Computed values

Task: estimate the HSE12s+SOC result for rhombohedral BaPt2Ni (No. 166).
Answer: mean atomic volume 23.0 Å³ per atom

Task: estimate the PBEsol result for rock-salt ZnO (No. 225) (under uniaxial strain of -0.5% in the [001] direction).
Answer: calculated Eg 0.80 eV
Experimentally, unstrained ZnO (adamantine, P63mc) has a band gap of 3.3 eV (300 K).

Q: What does r2SCAN give for NiB (Cmcm)?
A: The mean atomic volume is 7.9 Å³ per atom.
Experiment gives NiB (Cmcm) a volume of 8.02 Å³/atom (diffraction).

Task: estimate the r2SCAN+rVV10 result for tetragonal LiSr2AsO (No. 123) (remark: doubtful: the gap is so narrow that the bands may be inverted).
Answer: hole conductivity effective mass (directional harmonic mean) 0.175 m_e

Task: estimate the rVV10 result for rhombohedral InSe ([1-100]–[11-20] shear strain: +2.25%).
Answer: E_strain 0.972 meV/atom and shearing stress (τ) 0.452 GPa

Task: estimate the vdW-DF-cx result for monoclinic Li2AlIrO4 (No. 10) (under biaxial strain of +1% in the (100) plane).
Answer: E_strain 2.119 meV/atom and average in-plane normal stress (+ tensile, − compressive) 3.742 GPa

Task: estimate the r2SCAN result for monoclinic ordered Zr0.5Ti0.5Zn5 (No. 12).
Answer: calculated density 7.287 g cm⁻³, nearest-neighbor distance averaged over all atoms 2.646 Å, cell length a 7.963 Å, unit cell dimension b 8.131 Å, c 5.920 Å and angle between the a and c axes of the conventional cell 109.5 °

Task: estimate the HSE06+D3(BJ) result for monoclinic VO4 (No. 15).
Answer: calculated Eg 2.33 eV

Q: What does PBEsol give for hexagonal Cs3AsO4 (No. 173) (with the lattice vectors of Tl3AsO4)?
A: The calculated Eg is 3.20 eV.

Task: estimate the WC result for tetragonal MoNi2Cu (No. 123) (with the lattice vectors of MoPt2Cu) (remark: doubtful).
Answer: average band velocity magnitude at EF 3.276 10⁵ m/s

Q: What does WC give for tetragonal SrAgPdGe2 (No. 119)?
A: The calculated Eg is 0.00 eV.

Task: estimate the AM05 result for L12 NbAl3.
Answer: calculated Eg 0.00 eV
In the lab, NbAl3 (phase not stated) shows a band gap of 0 eV (metallic, no gap).

Task: estimate the PBEsol result for β-WB (Cmcm) (+0.5% uniaxial strain along [001]).
Answer: min. optical phonon freq. at Γ (imag. as negative) 156.6 1/cm

Task: estimate the PBEsol result for tetragonal MgAl2GeN4 (No. 121) (biaxially strained by +3% in the (100) plane, cell otherwise fixed).
Answer: calculated Eg 2.73 eV

Task: estimate the PET-MAD-S 1.6+D3(BJ) (machine-learned potential) result for orthorhombic SrHfO3 (No. 63) (under biaxial strain of -2% in the (001) plane).
Answer: mean atomic volume 13.2 Å³ per atom

Task: estimate the HSE06 result for ZrHf2CuN (P4/mmm).
Answer: c33 338.3 GPa, c44 86.43 GPa, Hill-averaged Poisson ratio 0.237, polycrystalline longitudinal sound velocity 5.391 km/s, transverse wave speed cT in a polycrystalline solid 3.166 km/s and Debye characteristic temperature from elastic data 408.4 K

Q: What does r2SCAN give for orthorhombic CN (No. 58)?
A: The min. optical phonon freq. at Γ (imag. as negative) is 297.4 1/cm, the ⟨ε∞⟩ is 5.051 and the orientationally averaged refractive index in the long-wavelength limit is 2.248.
Experiment gives CN (Pbca) a refractive index of 1.462 (film, at 670 nm, 100 K, two-laser interferometry).

Q: What does MACE-MPA-0 (machine-learned potential) give for cubic LiScAgAl (No. 216)?
A: The formation enthalpy is -0.30 eV/atom.

Task: estimate the PBEsol result for triclinic Mg2Cd2Se3S (No. 1).
Answer: electron band mass 0.14 m_e

Q: What does PBEsol give for trigonal ordered Mg0.5Hg0.5S (No. 156) (remark: without LO-TO splitting)?
A: The maximum zone-center phonon frequency (no LO-TO splitting) is 352 1/cm.

Q: What does SCAN give for tetragonal La2GaNiB2N2 (No. 115)?
A: The density of states N(E) averaged over approximately EF ± 0.2 eV is 0.309 states/eV per atom.

Task: estimate the PBEsol result for MgCd4Se5 (R3m) (+1.2% biaxial strain in the (0001) plane).
Answer: E_strain 2.099 meV/atom and average in-plane normal stress (+ tensile, − compressive) 1.005 GPa

Q: What does r2SCAN give for Mg3TaN3 (Cmcm) (-1% biaxial strain in the (100) plane)?
A: The largest N–ligand distance in the first coordination shell is 2.340 Å and the out-of-plane strain normal to (100) is 0.930 %.

Task: estimate the SOGGA result for gamma′-Ni3Al.
Answer: net magnetization 0.18 Bohr magnetons per atom
Measurements on it find a net moment of 0.0563 μB/atom (at a low temperature).

Q: What does vdW-DF2 give for Cd3ZnSe2Te2 (P3m1)?
A: The bulk modulus B0 is 34 GPa.

Task: estimate the r2SCAN+rVV10 result for trigonal HfSnS2Te2 (No. 164) (remark: without LO-TO splitting).
Answer: maximum zone-center phonon frequency (no LO-TO splitting) 320 1/cm

Q: What does PBEsol give for monoclinic Sr2Ca4TeSeS4 (No. 5)?
A: The mean atomic volume is 25.7 Å³ per atom.

Q: What does PBEsol give for rhombohedral LaLiO2 (No. 166)?
A: The mean atomic volume is 17.5 Å³ per atom.

Task: estimate the PET-OMat-S (machine-learned potential) result for HgP2 (Pna21) (-0.75% uniaxial strain along [001]).
Answer: mean atomic volume 23.8 Å³ per atom

Q: What does r2SCAN0 give for orthorhombic BaO2 (No. 63)?
A: The calculated minimum direct band gap is 5.283 eV.

Task: estimate the r2SCAN result for rhombohedral CuMoF6 (No. 148).
Answer: net magnetization 0.12 Bohr magnetons per atom

Q: What does PET-OMat-S (machine-learned potential) give for tetragonal MgZrN2 (No. 141) (remark: without LO-TO splitting)?
A: The maximum zone-center phonon frequency (no LO-TO splitting) is 523 1/cm.